Computed values

At the PBE+U level, FeNbO₃ (space group Cmcm, No. 63) shows a ΔE_f of -2.20 eV per atom. According to r2SCAN, Pb₂HfSnO₆ (space group C2/m, No. 12) has a ΔE_f of -2.18 eV per atom. At the r2SCAN+rVV10 level, WZrS₂Te₂ (space group P6̄m2, No. 187) shows a ΔE_f of -0.72 eV per atom. According to r2SCAN+SOC, Hf2Ta5N7 (space group C2/m) (remark: doubtful: it includes the strain energy of another functional's geometry) has a ΔE_f of -1.23 eV per atom. At the PBEsol+D3(BJ) level, Ag₃Cu₅O₄ (space group C2, No. 5) (remark: doubtful: it includes the strain energy of another functional's geometry) shows a ΔE_f of -0.15 eV per atom. At the PBEsol level, Sc₃AlO₆ (space group R32, No. 155) shows a ΔE_f of -3.47 eV per atom. According to PBE+D3(BJ), BiScO₃ (space group Pmm2, No. 25) has a ΔE_f of -2.27 eV per atom. At the rev-vdW-DF2 level, NiPdGeSi (space group Pm, No. 6) (remark: doubtful: it includes the strain energy of another functional's geometry) shows a ΔE_f of -0.41 eV per atom. At the LAK level, ScAl₃O₆ (space group R3, No. 146) (remark: doubtful: it includes the strain energy of another functional's geometry) shows a ΔE_f of -3.42 eV per atom. At the PET-OMAD-S (machine-learned potential) level, YScAlN₃ (space group C2/m, No. 12) shows a ΔE_f of -1.56 eV per atom. According to r2SCAN, Ca2BiTaO6 (space group P4/mmm) has a ΔE_f of -2.36 eV per atom. At the PET-MAD-S 1.6 (machine-learned potential) level, Sn2GeSeTe2 (space group P-3m1) shows a ΔE_f of -0.23 eV per atom. At the MACE-MPA-0 (machine-learned potential) level, Fe₅Cu₃ (space group I4/mmm, No. 139) shows a ΔE_f of 0.14 eV per atom. According to PBE, FeB-type YCu (space group Pnma) has a ΔE_f of -0.24 eV per atom. Measurements on YCu (Pm-3m) find a formation enthalpy of -0.2 eV/atom. At the optB88-vdW level, Hf₂NbN₃ (space group P3̄m1, No. 164) (remark: doubtful: it includes the strain energy of another functional's geometry) shows a ΔE_f of -1.81 eV per atom. According to PBE+U, Li₃FeP₂O₈ (space group P2₁/m, No. 11) has a ΔE_f of -2.58 eV per atom. According to PBEsol, Pb₃GeSi₆ (space group R3m, No. 160) has a ΔE_f of 0.35 eV per atom. At the PET-OMat-S (machine-learned potential) level, Ge₄Sb₃Br₃ (space group P2₁/m, No. 11) (remark: doubtful: it includes the strain energy of another functional's geometry) shows a ΔE_f of -0.10 eV per atom. At the PBEsol level, RbLaSn₂O₆ (space group I4̄2m, No. 121) shows a ΔE_f of -2.15 eV per atom. At the LDA level, BaSrCd4Sb4 (space group P2/m) (remark: doubtful: it includes the strain energy of another functional's geometry) shows a ΔE_f of -0.48 eV per atom. According to LDA, SnVSeTe₃ (space group P3m1, No. 156) (remark: doubtful: it includes the strain energy of another functional's geometry) has a ΔE_f of -0.12 eV per atom. At the SevenNet-0+D3(BJ) (machine-learned potential) level, ScInO₃ (space group C2/m, No. 12) shows a ΔE_f of -2.60 eV per atom. According to PW91, In₃GaAs₃Sb (space group Amm2, No. 38) has a ΔE_f of -0.19 eV per atom. At the PBE level, AgTaO3 (space group R3c) shows a ΔE_f of -2.00 eV per atom.